Simulation summary

yttrium gold carbide (YAuC) [P63/mmc, #194] | r2SCAN meta-GGA | computed band gap: 0.00 eV
scandium sulfide (ScS) [P63/mmc, #194] | r2SCAN meta-GGA | computed band gap: 0.00 eV [measured: ScS (Fm-3m): band gap = 0 eV (metallic, no gap)]
FeSi-type GaPt | r2SCAN meta-GGA | computed band gap: 0.00 eV [measured: band gap = 0 eV (B20, a metal, no gap)]
Li3SbS3 [R3m] | TASK | computed band gap: 3.63 eV
La3WO9B [P63, #173] | r2SCAN meta-GGA | computed band gap: 3.78 eV
copper mercury oxide (Cu2HgO4) [I41/a, #88] | r2SCAN meta-GGA | computed band gap: 0.46 eV
Cu2As3P [R-3] | HSE06 hybrid DFT | computed band gap: 0.00 eV
mercury uranium oxide (HgUO4) [R-3m, #166] | r2SCAN+D4 | computed band gap: 2.05 eV